Formula, Space group, Case, Theory, Result, measured
SiO₂ (silica), Pccn, +1.6% biaxial strain parallel to (100), MACE-MPA-0 (machine-learned potential), energy relative to the unstrained structure 4.512 meV atom⁻¹; mean biaxial stress (tension positive) 3.236 GPa, -
BiMnSbTe₄, -, ultrathin sheet, LDA (VWN), maximum atom-resolved spin moment 4.207 μ_B, -
Ni₉Fe₂Mn, P3̄m1, +1.5% axial strain in the [11̄00] direction, SevenNet-0 (machine-learned potential), average volume per atom 11.2 Å^3/atom, -
NbSiC₂, P3m1, "P3m1 site ordering, fraction of unlike pairs = 12%", DFT (PBEsol), average volume per atom 12.1 Å^3/atom, -
Pb₂ScNbO₆ (lead scandium niobate), Amm2, in the Pb₂InNbO₆ lattice, HSE06 hybrid DFT, computed VBM–CBM gap 3.90 eV, "unstrained Pb2ScNbO6 (alloy, Pm-3m): band gap 3.2 eV (optical absorption edge)"
TiZr₂Pb₃O₉, Amm2, "(001) plane strained biaxially by -1.5%, remaining dimensions unchanged", DFT (PBE), computed VBM–CBM gap 2.66 eV, -
Hg2Zn2S3Se, P3m1, -, DFT (PBEsol), lowest optical-branch frequency at the BZ center (negative for an imaginary mode) 22.33 cm⁻¹, -
SrAuSi3, I4mm, -, PBE+D4, density of electronic states g(E) within roughly 0.2 eV on either side of the Fermi level 0.247 states/eV per atom, -